DFT results

* AgInSn2 (P4/mmm), +4.5% shear strain between [100] and [001]: AM05 (remark: without LO-TO splitting) highest zone-center phonon 118 cm⁻¹
* monoclinic Ag1 Al2 Br1 O3 (Cm, No. 8): HSE12 (remark: without LO-TO splitting) highest zone-center phonon 903 cm⁻¹
* orthorhombic Br3 Na1 Sn1 (Cmc21, No. 36), +1.5% (010) biaxial strain, out-of-plane dimension fixed: rVV10 (remark: without LO-TO splitting) highest zone-center phonon 175 cm⁻¹
* trigonal S1 Se3 Te2 Ti3 (P3m1, No. 156): r2SCAN+D3(BJ) (remark: without LO-TO splitting) highest zone-center phonon 343 cm⁻¹
* Mg5STe4 (I-4m2): MACE-MPA-0 (machine-learned potential) (remark: without LO-TO splitting) highest zone-center phonon 293 cm⁻¹
* rhombohedral Cu1 Pt1 (R-3m, No. 166): GGA-PBEsol (remark: without LO-TO splitting) highest zone-center phonon 261 cm⁻¹
* orthorhombic Au2 Ge1 Hg1 S2 Te2 (Fmm2, No. 42): HSE06 (remark: without LO-TO splitting) highest zone-center phonon 344 cm⁻¹
* tetragonal Hg1 S5 Zn4 (I-4, No. 82): GGA-PBEsol (remark: without LO-TO splitting) highest zone-center phonon 327 cm⁻¹
* rhombohedral Bi2 Ca1 O6 Sn1 (R3, No. 146): HSE12 (remark: without LO-TO splitting) highest zone-center phonon 649 cm⁻¹
* alpha-CuInSe2, ε_biax = +2.4% in the (110) plane: LDA (remark: without LO-TO splitting) highest zone-center phonon 211 cm⁻¹; vs experiment: unstrained CuInSe2 (I-42d): highest zone-centre phonon 212 cm⁻¹ (unpolarised far-infrared reflectivity)
* tetragonal Ag1 Ni1 Ti1 (I4mm, No. 107): r²SCAN (remark: without LO-TO splitting) highest zone-center phonon 266 cm⁻¹
* MoIr3 (P63/mmc), +1.5% biaxial strain in the (0001) plane: r²SCAN (remark: without LO-TO splitting) highest zone-center phonon 218 cm⁻¹
* monoclinic Cd2 In1 Na1 S1 Se3 (Cm, No. 8): GGA-PBEsol (remark: without LO-TO splitting) highest zone-center phonon 298 cm⁻¹
* tetragonal C1 Hf1 In1 Sc2 (P4/mmm, No. 123): GGA-PBEsol (remark: without LO-TO splitting) highest zone-center phonon 556 cm⁻¹
* trigonal Pt2 Se3 Te1 (P3m1, No. 156): rVV10 (remark: without LO-TO splitting) highest zone-center phonon 200 cm⁻¹
* rhombohedral Al6 As3 Ga1 P4 (R3m, No. 160), +2% (11-20) biaxial strain, out-of-plane dimension fixed: GGA-PBEsol (remark: without LO-TO splitting) highest zone-center phonon 439 cm⁻¹
* monoclinic Ag2 In2 S1 Te3 (C2, No. 5), external pressure of 1.5 GPa: LDA (remark: without LO-TO splitting) highest zone-center phonon 302 cm⁻¹
* trigonal Ca1 F6 In1 V1 (P312, No. 149): HSEsol (remark: without LO-TO splitting) highest zone-center phonon 517 cm⁻¹
* orthorhombic Al3 Ni1 (Pmmm, No. 47): BEEF-vdW (remark: without LO-TO splitting) highest zone-center phonon 373 cm⁻¹
* Y2ScZn3 (P4/mmm): PET-OMAD-S (machine-learned potential) (remark: without LO-TO splitting) highest zone-center phonon 190 cm⁻¹
* In3Al4P4Bi3 (R3m): r²SCAN (remark: without LO-TO splitting) highest zone-center phonon 461 cm⁻¹
* trigonal Ag1 Ga3 Sc2 (P3m1, No. 156): GGA-PBEsol (remark: without LO-TO splitting) highest zone-center phonon 240 cm⁻¹
* trigonal Hg6 S5 Te1 (P3m1, No. 156): Stillinger-Weber (force field) (remark: without LO-TO splitting) highest zone-center phonon 345 cm⁻¹
* Cd3Hg2Se5 (R3m): GGA-PBEsol (remark: without LO-TO splitting) highest zone-center phonon 188 cm⁻¹
* tetragonal Ba1 Cu1 Zn3 (I4mm, No. 107): GGA-PBEsol (remark: without LO-TO splitting) highest zone-center phonon 166 cm⁻¹
* monoclinic Br4 Cl2 Cs1 Li1 Sn1 (C2, No. 5): r²SCAN (remark: without LO-TO splitting) highest zone-center phonon 293 cm⁻¹
* tetragonal Ge1 In2 Te1 (I-42d, No. 122), ε_biax = -0.8% in the (001) plane: r²SCAN (remark: without LO-TO splitting) highest zone-center phonon 246 cm⁻¹
* cubic Li1 Na1 O4 Se1 (F-43m, No. 216): GGA-PBEsol (remark: without LO-TO splitting) highest zone-center phonon 911 cm⁻¹
* orthorhombic Al2 S2 Se1 (Imm2, No. 44): MACE-MPA-0+D3(BJ) (machine-learned potential) (remark: without LO-TO splitting) highest zone-center phonon 436 cm⁻¹
* FeCr2S4 (C2/m), at 12 GPa: GGA-PBEsol (remark: without LO-TO splitting) highest zone-center phonon 486 cm⁻¹; vs experiment: FeCr2S4 (cubic spinel, Fd-3m) at ambient pressure: highest zone-centre phonon 380 cm⁻¹ (single crystal, FIR reflectivity)
* tetragonal Te2 Ti3 (I4/mmm, No. 139): r2SCAN+D3(BJ) (remark: without LO-TO splitting) highest zone-center phonon 299 cm⁻¹
* cubic Ga1 Ni1 Ta1 (F-43m, No. 216), ε_biax = -2% in the (001) plane: PET-OMat-S (machine-learned potential) (remark: without LO-TO splitting) highest zone-center phonon 278 cm⁻¹